Computed values

compound, method, crystallographic density Dx [g cm⁻³], mean NN distance [Å], cell length a [Å], lattice parameter b [Å], lattice constant c [Å], mean interatomic distance between palladium and its 10 nearest neighbouring atoms [Å], observed
orthorhombic palladium monogermanide, r2SCAN, 9.214, 2.495, 5.776, 3.554, 6.288, 2.742, "a = 5.8, b = 3.5 Å (powder, X-ray diffraction, on the paper's own axes)"